{"compound": "MgCdZn2O4", "space_group": "I-42m", "method": "r2SCAN meta-GGA", "theoretical band gap [eV]": 1.32}
{"compound": "NaAlGe", "space_group": "P4/nmm", "system": "(100) surface plane, 6.3 Å thick", "method": "r2SCAN meta-GGA", "remark": "doubtful: it includes the strain energy of another functional's geometry", "surface energy γ [J/m2]": 0.72}
{"compound": "HfTi2N3", "space_group": "P2/m", "system": "neutral N vacancy (site 2 of 4), 24-atom cell, from the pure elements", "method": "r²SCAN+SOC", "remark": "doubtful: it includes the strain energy of another functional's geometry", "formation energy [eV]": 3.54}
{"compound": "Ba2ZrTiO6", "space_group": "Fm-3m", "system": "neutral Ti-on-Ba antisite, 30-atom host supercell", "method": "GGA-PBEsol", "remark": "doubtful: the moment doesn't fit the electron count, so bands are partly filled on this k-mesh", "net spin magnetization integrated over the cell [Bohr magnetons]": 1.585, "maximum local spin moment [Bohr magnetons]": 0.674}
{"compound": "Cu2InGaO4", "space_group": "P-3m1", "method": "MACE-MPA-0 (machine-learned potential)", "GH [GPa]": 43.81, "Hill-averaged Young's modulus [GPa]": 118.1, "elastic constant C11 [GPa]": 176.9, "elastic constant C12 [GPa]": 83.61, "elastic constant C13 [GPa]": 87.25, "elastic constant C33 [GPa]": 336.9}
{"compound": "cubic BaF2", "space_group": "Fm-3m", "method": "GGA-PBE", "average volume per atom [Å³ per atom]": 20.6, "observed": "volume 19.86 Å³/atom (diffraction)"}
{"compound": "2H Cu3Al martensite", "system": "(100) surface plane, 8.3 Å thick", "method": "r2SCAN meta-GGA", "E_vac − EF [eV]": 4.88}
{"compound": "tetragonal perovskite PbTiO3", "system": "neutral O vacancy (2-fold site), biaxially strained by +0.5% in the (001) plane, cell of 30 atoms", "method": "GGA-PBE", "average nearest-neighbor outward relaxation at the defect site [Å]": 0.130, "maximum displacement of a host atom from its unrelaxed position [Å]": 0.210}
{"compound": "Be3ZnO4", "space_group": "Amm2", "system": "neutral Be vacancy (site 2 of 2), 32-atom cell, chemical potentials of the pure elements", "method": "GGA-PBE", "formation energy [eV]": 7.61}
{"compound": "PtNiGe2", "space_group": "Pmn21", "system": "(010) surface plane, 11.2 Å thick", "method": "RPBE", "density of states N(E) averaged over approximately EF ± 0.2 eV [states/eV per atom]": 0.371}
{"compound": "Al6PSb3As2", "space_group": "Pm", "method": "r2SCAN meta-GGA", "mean As–neighbor distance (4 nearest neighbors) [Å]": 2.499, "mean Sb–neighbor distance (4 nearest neighbors) [Å]": 2.631}
{"compound": "MgSiO3 ilmenite", "system": "(11-20) surface plane, 9.4 Å thick", "method": "PBE+D3(BJ)", "E_vac − E_VBM [eV]": 6.67}
{"compound": "ScZnAlO4", "space_group": "R3m", "system": "(11-20) surface, 8.0 Å film", "method": "GGA-PBEsol", "conduction band minimum below the vacuum level [eV]": 2.82}
{"compound": "α-Bi2Pd", "space_group": "C2/m", "method": "PET-OMAD-S (machine-learned potential)", "average volume per atom [Å³ per atom]": 24.8, "observed": "volume 24.95 Å³/atom (diffraction)"}
{"compound": "CoPd", "space_group": "P-6m2", "system": "(11-20) surface plane, 6.6 Å thick", "method": "GGA-PBEsol", "E_vac − EF [eV]": 4.68}
{"compound": "Sc2In", "system": "slab model of the (10-10) surface, ≈9 Å thick, Sc → Hf substitution at the outermost Sc sites", "method": "GGA-PBEsol", "E_vac − EF [eV]": 4.01}
{"compound": "TiGeSi", "space_group": "C2/c", "system": "(001) surface plane, 8.7 Å thick", "method": "DFT-LDA", "E_vac − EF [eV]": 3.90}
{"compound": "Cr2Br3Cl3", "system": "sheet", "method": "GGA-PBEsol", "magnetic moment [μB per atom]": 0.75}
{"compound": "fct PtFe", "system": "(110) surface plane, 5.7 Å thick", "method": "GGA-PBEsol", "average distance from each atom to its closest neighbor [Å]": 2.634, "z_max − z_min of the slab's atomic positions [Å]": 3.755, "smallest interatomic separation [Å]": 2.621}
{"compound": "face-centered cubic Co", "system": "(311) surface plane, 13.8 Å thick", "method": "RPBE", "magnetic moment [μB per atom]": 1.72}
{"compound": "InGaAlN3", "space_group": "P21", "method": "PET-OMat-S (machine-learned potential)", "ΘD (elastic) [K]": 577.4}
{"compound": "TaNbO5", "space_group": "Cm", "method": "GGA-PBEsol", "unit-cell parameter a [Å]": 12.94, "b-axis length [Å]": 3.835, "cell length c [Å]": 3.903, "crystallographic density Dx [g cm⁻³]": 6.068, "average distance from each atom to its closest neighbor [Å]": 1.883, "angle β between the conventional lattice vectors a and c [degrees]": 90.49}
{"compound": "beta-FeB", "space_group": "Pnma", "system": "(001) surface, 7.9 Å film", "method": "r2SCAN meta-GGA", "remark": "doubtful", "E_vac − EF [eV]": 4.61, "observed": "FeB (Pnma): work function 3.6 eV"}
{"compound": "ScGeBiTe4", "space_group": "R3m", "method": "HSE06 hybrid DFT", "theoretical direct band gap [eV]": 1.116}
{"compound": "YCd4SbS4", "space_group": "P4/mmm", "method": "HSE06 hybrid DFT", "theoretical band gap [eV]": 0.00}
{"compound": "Ga3Te2S", "system": "two-dimensional structure", "method": "revPBE+D3(BJ)", "E_vac − E_VBM [eV]": 5.40}
{"compound": "MgZnW2O8", "space_group": "P2", "system": "vanadium incorporated on the W sublattice (site 1 of 2), 1/8 substitution", "method": "r2SCAN meta-GGA", "net spin magnetization integrated over the cell [Bohr magnetons]": 1, "maximum local spin moment [Bohr magnetons]": 0.218}
{"compound": "TiVO4", "space_group": "Cmcm", "method": "DFT-LDA", "remark": "doubtful", "average volume per atom [Å³ per atom]": 11.4}
{"compound": "ScFeCl6", "space_group": "R3", "system": "two-dimensional structure, 2-layer", "method": "GGA-PBEsol", "maximum local spin moment [Bohr magnetons]": 3.807}
{"compound": "zinc-blende ZnS", "method": "GGA-PBEsol", "average volume per atom [Å³ per atom]": 19.2, "observed": "volume 20.51 Å³/atom (diffraction)"}
{"compound": "W2S3Se", "space_group": "P3m1", "system": "neutral O in an interstitial position, 36-atom cell, chemical potentials of the pure elements", "method": "GGA-PBE", "remark": "doubtful: it includes the strain energy of another functional's geometry", "formation energy [eV]": 1.24}
{"compound": "In4TeSeS2", "space_group": "Cm", "system": "two-dimensional structure, 1 layer thick", "method": "PBE+D3(BJ)", "enthalpy of formation [eV/atom]": -0.40}